First-principles data

## CsLaSi<sub>4</sub> in Pmmm, cell parameters taken from RbLaSi<sub>4</sub>
PBEsol results
near-Fermi-level density of states (DOS, window half-width ≈ 0.2 eV): 0.329 states/eV per atom

## MnSi<sub>2</sub> in I4/mcm
PBEsol results
volume per atom: 12.2 Å^3/atom

## KI in Fm-3m
PBEsol results
volume per atom: 43.0 Å^3/atom
experiment: volume 44.09 Å³/atom (diffraction)

## CuHg<sub>3</sub> in Pm-3m
PBEsol results
volume per atom: 19.2 Å^3/atom

## InTe, nanosheet
PBEsol results
CBM depth below vacuum: 3.79 eV

## SnGePb<sub>3</sub> in Cm
PET-OMat-S (machine-learned potential) results
remark: without LO-TO splitting
highest-frequency Γ mode without LO–TO splitting: 211 cm-1

## SnSi<sub>2</sub> in P6/mmm
SCAN results
near-Fermi-level density of states (DOS, window half-width ≈ 0.2 eV): 0.538 states/eV per atom
average Fermi velocity: 11.44 10⁵ m/s

## ordered In<sub>0.25</sub>Ga<sub>0.75</sub>Se in P3m1
r2SCAN+rVV10 results
volume per atom: 25.7 Å^3/atom